Computed values

SCAN run on VCl3 (R-3) finished: formation energy per atom = -1.7 eV per atom; vs experimental value: formation enthalpy -580.8 kJ/mol, or -1.505 eV/atom (298 K, standard value quoted from the CRC Handbook)